Calculated properties

| Compound | Symmetry | System | Functional | Remark | Result | experiment |
|---|---|---|---|---|---|---|
| HfZr3V4Ge4 | I4mm | - | rev-vdW-DF2 | - | volume per atom 16.9 Å3/atom | - |
| cubic Sc₃ZnC | Pm-3m | - | HSE | - | formation enthalpy -0.54 eV per atom | - |
| tetragonal Hf₃AgGa₂ | P4/mmm | - | r²SCAN | - | lowest ω_opt(Γ) (< 0 if imaginary) 65.65 cm⁻¹ | - |
| trigonal Cd₂Zn₂SSe₃ | P3m1 | - | GGA-PBEsol | - | theoretical minimum direct energy gap 0.791 eV | - |
| Y5AlSb6 | R3 | - | r²SCAN-L | doubtful: it includes the strain energy of another functional's geometry | formation enthalpy -0.86 eV per atom | - |
| monoclinic K₂ThCu₂S₄ | C2/m | +1.5% (100) biaxial strain, out-of-plane dimension fixed | CAM-B3LYP+SOC | - | theoretical electronic band gap 4.94 eV | unstrained K2ThCu2S4 (C2/m): band gap = 2.17 eV (optical measurement) |
| tetragonal Mn₂PdGe | P4/mmm | - | r²SCAN+rVV10 | - | volume per atom 14.8 Å3/atom | - |
| monoclinic IrCu₂ | C2/m | - | PET-OMat-S (machine-learned potential) | - | volume per atom 12.9 Å3/atom | - |
| trigonal HgMgS₂ | P3m1 | - | GGA-PBEsol | doubtful | εs 12.0 | - |
| monoclinic SrSn₂SbAs | C2/m | - | PET-OMAD-S (machine-learned potential) | - | volume per atom 29.3 Å3/atom | - |
| monoclinic GaAlS₂Se | Cm | -0.5% (100) biaxial strain | QSGW | - | theoretical minimum direct energy gap 3.981 eV | - |
| trigonal SnGe₉Si₂ | P3m1 | - | PET-MAD-S 1.6 (machine-learned potential) | without LO-TO splitting | highest Γ-point phonon frequency 381 cm⁻¹ | - |
| Ba2LaRuO6 | R-3 | +1.5% biaxial strain in the (0001) plane, other dimensions held | SevenNet-0 (machine-learned potential) | not the ground state | E(ε) − E(0) 5.778 meV/atom; avg. in-plane stress (+ = tension) 3.690 GPa | - |
| KBiF4 | I41/amd | - | r²SCAN | without LO-TO splitting | highest Γ-point phonon frequency 413 cm⁻¹ | - |
| orthorhombic In₄PNSb₂ | Amm2 | - | HISS | - | DOS near EF (about ±0.2 eV) 0.126 states/eV per atom | - |
| In2Ga2PAs3 | P3m1 | - | GGA-PBEsol | - | volume per atom 24.7 Å3/atom | - |
| hexagonal Al₄SiC₄ | P6₃mc | uniaxial strain ε = +1% along [1-100] | PBE0 | without LO-TO splitting | highest Γ-point phonon frequency 931 cm⁻¹ | - |
| tetragonal MgTiCuPt | I-4m2 | keeping the MgTiIrPt lattice | GGA-PBEsol | - | intrinsic resistivity at 300 K 37.1 micro-ohm cm | - |
| Zr2TaNbGe2 | Immm | -3% biaxial strain in the (001) plane | HSE | without LO-TO splitting | highest Γ-point phonon frequency 306 cm⁻¹ | - |
| Sn3Si5 | I-42m | - | r²SCAN | without LO-TO splitting | highest Γ-point phonon frequency 454 cm⁻¹ | - |
| Cs2AlCl5 | I4mm | - | HSE | - | effective mass of electrons 0.56 m0 | - |
| In2GaSe3 | C2/m | - | HSE06+D3(BJ) | - | theoretical electronic band gap 1.52 eV | - |
| tetragonal RuCu | P4mm | - | r²SCAN+SOC | - | DOS near EF (about ±0.2 eV) 0.914 states/eV per atom | - |
| BaCaS2 | R-3m | - | HSE | - | lowest ω_opt(Γ) (< 0 if imaginary) 105.2 cm⁻¹ | - |